Crystal	Symmetry	Case	Functional	Remark	Result	experiment
YPdSn	Pnma	-	the Boltzmann equation for a metal (r2SCAN, scaled by Ziman's formula, with PBEsol's spin-orbit correction)	-	Ziman resistivity ρe-ph at T = 77 K (r²SCAN plus SOC correction, if any) 7.11 μΩ-cm	-
In11S16	P-4m2	(110) surface plane	r²SCAN	-	valence band maximum below the vacuum level 5.96 eV	-
YPtGa	Pnma	-	the bands' velocities (r2SCAN, with PBEsol's spin-orbit correction)	-	r²SCAN intraband plasma frequency with spin-orbit coupling correction, if any 3.70 eV	-
Ba8V7O22	R-3m	-	HSE06	-	theoretical minimum direct band gap 0.74 eV; theoretical Eg (with SOC) 0.35 eV	-
MgCd2Se2S	Cmc21	-	r2SCAN's bands fitted to HSE06's (with spin-orbit coupling)	-	bandgap of the input band structure (HSE06 with SOC) 2.31 eV	-
La3HgO	Imma	(110) surface	r²SCAN	-	work function Φ 3.12 eV	-
SrCu3Ti4O12	Im-3	-	Boltzmann equation in r2SCAN+U	-	mean fractional linewidth ⟨Γ/ω⟩ at T = 300 K from the r2SCAN+U phonon Boltzmann equation 2.90 %	-
Sr2Co(BO3)2	C2/m	-	HSE06	-	theoretical minimum direct band gap 4.59 eV; theoretical Eg (with SOC) 4.57 eV	band gap 3.5 eV (powder, UV-vis diffuse reflectance)
GaCrO3	C2/m	(100) surface plane	r²SCAN	-	surface energy γ 0.98 J/m2	-
SrPbGeO5	P-1	temperature: 300	Boltzmann equation in r2SCAN	-	mean phonon thermal conductivity at 300 K calculated with the r2SCAN functional 1.67 W/(m K); lowest directional κL at 300 K (r2SCAN, phonon BTE) 1.34 W/(m K); anisotropy factor κ_lat(max)/κ_lat(min) at T = 300 K from the BTE with the r2SCAN meta-GGA 1.44; mean phonon Γ/ω (r2SCAN, 300 K) 4.9 %; r2SCAN BTE coherent share of κ_lat at 300 K 22.00 %	-
polonium dioxide	Fm-3m	-	r2SCAN, of the electrons alone, at long wavelengths	-	refractive index 2.730; birefringence 0.000	-
CaCuF4	I4/mcm	-	r2SCAN+U	-	ρ 4.00 g/cm³; E_hull (compound itself excluded from the hull) -13 meV per atom	-
Sc4BS3	Cmmm	-	r²SCAN	-	plasma frequency anisotropy ωp,mid/ωp,max along the principal axes 0.97; integrated solar absorptance A_sol of an optically flat surface 60 %; daylight transmittance at a film thickness of 10 nm 48 %; plasmonic quality factor −ε1/ε2 at 633 nm 0.00; optical reflectivity at a wavelength of 633 nm 36 %; polarization-dependent reflectance difference (633 nm) 6 points	-
TbCu4Hg	F-43m	-	r²SCAN	-	ρ 11.16 g/cm³; E_hull (compound itself excluded from the hull) -29 meV per atom; DOS at EF 0.44 per eV per atom	-
hexagonal antiperovskite Ba3SbN	P63/mmc	-	strained cells' stresses (r2SCAN+rVV10)	-	input longitudinal modulus for the AMSET calculation 53 GPa	-
rock-salt HfN	Fm-3m	(100) surface	PBEsol	-	work function Φ 2.34 eV	HfN (Fm-3m): work function 3.7 eV
CaHf3N4	Pm-3m	-	r²SCAN	-	shear modulus G 179 GPa; Young modulus 432 GPa	-
zirconium disulfide	P-3m1	-	Boltzmann equation in r2SCAN+rVV10	-	r2SCAN BTE coherent share of κ_lat at 300 K 0.85 %; anisotropy factor κ_lat(max)/κ_lat(min) at T = 300 K from the BTE with the r2SCAN meta-GGA 4.83; lowest directional κL at 300 K (r2SCAN, phonon BTE) 3.46 W/(m K); mean relative spectral width of the phonon modes at 300 K from Boltzmann transport theory at the r²SCAN level 3.83 %; Tr(κL)/3 at 300 K from DFT (r2SCAN) and the Boltzmann transport equation 12.29 W/(m K)	thermal conductivity 2.22 W/(m K)
ordered CdSn0.5Ge0.5P2	I-4	-	Boltzmann equation in r2SCAN	-	r2SCAN BTE coherent share of κ_lat at 300 K 0.38 %; lattice thermal conductivity anisotropy κ_max/κ_min at 300 K (r2SCAN) 1.08; minimum over directions of the r2SCAN lattice thermal conductivity (LTC) at 300 K 12.96 W/(m K); mean phonon Γ/ω (r2SCAN, 300 K) 0.6 %; Tr(κL)/3 at 300 K from DFT (r2SCAN) and the Boltzmann transport equation 13.63 W/(m K)	-
Ag2ZnGeS4	Pc	-	r2SCAN, of the electrons alone, at long wavelengths	-	birefringence 0.054; refractive index 2.515	-
ordered Cd0.8Zn0.2S	Cmc21	-	r²SCAN	without LO-TO splitting	highest Γ-point phonon frequency 311 cm^-1	-
Ti3PtC	R-3c	-	r2SCAN, intrinsic part, bands filled at 300 K	-	unconventional spin Hall conductivity (r²SCAN, spin polarisation along the spin flow) 202 ħ/e S/cm; spin Hall conductivity σSH from the r2SCAN meta-GGA 102 ħ/e S/cm	-
ordered MgTe0.2Se0.8	I-4m2	-	r2SCAN+rVV10	-	lattice thermal conductivity along the a axis at 300 K from the Boltzmann transport equation with r2SCAN 13.49 W/(m K); phonon thermal conductivity along b at 300 K from r²SCAN Boltzmann transport calculations 13.49 W/(m K); lattice thermal conductivity along [001] at 300 K obtained by solving the BTE with r2SCAN force constants 7.44 W/(m K); phonon MFP at 50% of cumulative κL at 300 K from the Boltzmann transport equation with r2SCAN 60.4 nm; Tr(κL)/3 of the isotopically pure material at 300 K (BTE, r2SCAN functional) 12.27 W/(m K); four-phonon contribution to the total scattering rate of heat-carrying phonons at 300 K (BTE, r2SCAN) 17.0 %	-
Ag2CdGeSe3S	Cm	-	r2SCAN+rVV10	-	bulk modulus K 53 GPa	-